C7H10B2O5 (P-1): theory against experiment

Volume: calculated: r2SCAN+rVV10 9 Å³/atom | lab: 9.50 Å³/atom (100 K, diffraction)